r2SCAN predicts that MoSc₂N₂O₂ (space group #187) (at 2.5 GPa) (remark: doubtful) has a spin polarisation near the Fermi level of -44.88 %.
PBE predicts that Pt₃Pd₃CoMn (space group #25) (applied [010]–[100] shear of +6.75%) has a DOS near EF (about ±0.2 eV) of 1.107 states/eV per atom, a spin polarisation near the Fermi level of -31.36 %, a maximum site-projected spin moment of 3.857 μ_B, a total energy per atom referenced to zero strain of 22.85 meV/atom and a shear component of the stress tensor of 7.302 GPa.
PBE+rVV10L predicts that TiVO3 (space group R3c) has a net magnetization of 0.00 μB/atom.
revPBE predicts that a 2D sheet of GeTe has a valence band maximum below the vacuum level of 4.16 eV.
PBEsol predicts that B1 KH has a cell parameter a of 5.604 Å, a volumetric mass density of 1.514 g/cm³ and a mean distance to the closest neighbouring atom of 2.802 Å. Experimentally, it has a = 5.71 Å (powder, 300 K) and a density of 1.43 g/cm³ (298 K).
EAM (force field) gives Ag a Voigt–Reuss–Hill shear modulus of 29.87 GPa, a Hill Young's modulus EH of 81.79 GPa, an elastic stiffness constant C11 of 124.8 GPa, an elastic stiffness constant C12 of 93.83 GPa and an elastic stiffness constant C44 of 46.28 GPa. As measured, it has a shear modulus of 30.3 GPa (293 K, isotropic aggregate), a Young's modulus of 78 GPa, a C11 of 120 GPa (fcc, single crystal, 298 K), a C12 of 94 GPa (single crystal, 300 K) and a C44 of 45.5 GPa (fcc, single crystal).
revPBE+D3(BJ) predicts that HgZn₂SeTe₂ (space group #119) has a formation enthalpy of -0.37 eV atom⁻¹.
PBEsol gives AgCo (space group #194) (magnetic ordering: ferromagnetic) a DOS near EF (about ±0.4 eV) of 1.138 states/eV per atom, a spin polarisation near the Fermi level of -73.22 % and a maximum site-projected spin moment of 1.766 μ_B.
WC predicts that NiNbSi (space group #216) (at 1.5 GPa) has a DOS near EF (about ±0.2 eV) of 0.883 states/eV per atom and a Fermi velocity averaged over the Fermi surface of 3.277 10⁵ m/s.
PBE predicts that Ruddlesden–Popper NiK₂F₄ (applied [100]–[001] shear of +4.5%) has a maximum site-projected spin moment of 1.593 μ_B, a total energy per atom referenced to zero strain of 1.725 meV/atom and a shear component of the stress tensor of 0.781 GPa. Experiment gives unstrained NiK2F4 (NiK2F4 type, I4/mmm) an ordered moment of 2 μB (for Ni).
PET-MAD-S 1.6+D3(BJ) (machine-learned potential) gives ordered WSe₁.₂₅Te₀.₇₅ (space group #156) (biaxial ε∥ = -1.5%, (0001) plane) a cell volume per atom of 21.9 Å³ per atom.
PBEsol gives a sheet of CuSnO2 (+2% uniaxial strain along a shortest lattice vector) a theoretical energy gap of 0.00 eV.
PBE predicts that Cd₂SiO₄ (space group #139) (remark: without LO-TO splitting) has a highest optical phonon frequency at Γ of 746 cm-1.
PBE gives TiC (space group #186) a cell volume per atom of 11.9 Å³ per atom. Measurements on TiC (Fm-3m) find a volume of 10.13 Å³/atom (diffraction).
SevenNet-0 (machine-learned potential) gives Sr₂SbTaO₆ (space group #123) a cell volume per atom of 14.7 Å³ per atom.
r2SCAN predicts that ordered Hg₀.₅Zn₀.₅S₀.₇₅Se₀.₂₅ (space group #156) has a formation enthalpy of -0.55 eV atom⁻¹.
LDA predicts that W₃Al (space group #225) has a cell volume per atom of 15.0 Å³ per atom.
PBEsol predicts that Al₃Ni₂Y (space group #191) (biaxial ε∥ = -1.5%, (112̄0) plane) has a total energy per atom referenced to zero strain of 5.708 meV/atom and a ⟨σ∥⟩ (tension positive) of -3.918 GPa.
MACE-MPA-0 (machine-learned potential) gives InGa₅P₂As₄ (space group #146) a cell volume per atom of 23.7 Å³ per atom.
PBE+D3(BJ) gives gahnite (Al₂ZnO₄) (biaxial ε∥ = -1.6%, (001) plane) a theoretical direct gap Eg,dir of 3.944 eV.
PBEsol gives PbIn (space group #12) a cell volume per atom of 27.9 Å³ per atom.
PBEsol predicts that Ti4PdNi3Si4 (space group Pm) has a DOS near EF (about ±0.4 eV) of 0.513 states/eV per atom.
r2SCAN+D3(BJ) predicts that Al₂GaSbAs₂ (space group #119) (at 6 GPa) has a cell volume per atom of 22.9 Å³ per atom.
PBE predicts that ordered Sc₀.₂₅Ga₀.₅Al₀.₂₅N (space group #156) has a static dielectric constant ε0 of 11.4.